{"compound": "monoclinic Li3Pb2PaSe6", "space_group": "C2/m", "method": "r2SCAN+rVV10", "V/N [Å3/atom]": 24.6}
{"compound": "Na3Tm2SbTe6", "space_group": "C2/m", "method": "r2SCAN+rVV10", "V/N [Å3/atom]": 30.6}
{"compound": "orthorhombic Ta6NbMo5", "space_group": "Cmmm", "method": "r2SCAN meta-GGA", "V/N [Å3/atom]": 16.8}
{"compound": "rhombohedral Pd2BiAs", "space_group": "R-3m", "method": "r2SCAN meta-GGA", "V/N [Å3/atom]": 19.9}
{"compound": "orthorhombic MnC5O5I", "space_group": "Cmcm", "method": "r2SCAN+U+rVV10", "V/N [Å3/atom]": 17.1, "observed": "volume = 18.07 Å³/atom (150 K, diffraction)"}
{"compound": "tetragonal Sn4SbAs2", "space_group": "I-42m", "method": "r2SCAN+rVV10", "V/N [Å3/atom]": 29.8}
{"compound": "monoclinic Li3FeH7", "space_group": "Cm", "method": "r2SCAN meta-GGA", "V/N [Å3/atom]": 6.8}
{"compound": "monoclinic Na2LaPuS4", "space_group": "P2/m", "method": "r2SCAN meta-GGA", "V/N [Å3/atom]": 24.7}
{"compound": "orthorhombic V12Ga3Al", "space_group": "Pmmm", "method": "r2SCAN meta-GGA", "V/N [Å3/atom]": 13.9}
{"compound": "LaFe2Al10", "space_group": "Cmcm", "method": "r2SCAN meta-GGA", "V/N [Å3/atom]": 15.9}
{"compound": "monoclinic Y3Pd7", "space_group": "C2/m", "method": "r2SCAN meta-GGA", "V/N [Å3/atom]": 18.0}
{"compound": "monoclinic C10H11N3O2S", "space_group": "Cc", "method": "r2SCAN+rVV10", "V/N [Å3/atom]": 9.7}
{"compound": "Rb2InCrBr6", "space_group": "Fm-3m", "method": "r2SCAN+U+rVV10", "V/N [Å3/atom]": 32.5}
{"compound": "In7Cl9", "space_group": "Pa-3", "method": "r2SCAN+rVV10", "V/N [Å3/atom]": 27.3}
{"compound": "CuZn11Mo12O48", "space_group": "P1", "method": "r2SCAN+U", "V/N [Å3/atom]": 14.4}
{"compound": "orthorhombic BaCuSb3", "space_group": "Cmcm", "method": "r2SCAN+rVV10", "V/N [Å3/atom]": 27.7}
{"compound": "rhombohedral Nb2V3Mo", "space_group": "R-3m", "method": "r2SCAN meta-GGA", "V/N [Å3/atom]": 15.6}
{"compound": "triclinic Li3AlMo2O6(AsO4)2", "space_group": "P-1", "method": "r2SCAN meta-GGA", "V/N [Å3/atom]": 11.1, "observed": "volume = 11.31 Å³/atom (298 K, diffraction)"}
{"compound": "hexagonal Pr7Pt3", "space_group": "P6_3mc", "method": "r2SCAN meta-GGA", "V/N [Å3/atom]": 29.8}
{"compound": "Ba2BiZnO6", "space_group": "Fm-3m", "method": "r2SCAN meta-GGA", "V/N [Å3/atom]": 14.3}
{"compound": "monoclinic MnPaP2N6", "space_group": "C2/c", "method": "r2SCAN meta-GGA", "V/N [Å3/atom]": 10.9}
{"compound": "triclinic CaY2VO6", "space_group": "P1", "method": "r2SCAN+U", "V/N [Å3/atom]": 13.0}
{"compound": "Hf3Mn2Al", "space_group": "P4/mmm", "method": "r2SCAN meta-GGA", "V/N [Å3/atom]": 16.7}
{"compound": "orthorhombic Y3Au2Ga9", "space_group": "Immm", "method": "r2SCAN meta-GGA", "V/N [Å3/atom]": 18.8}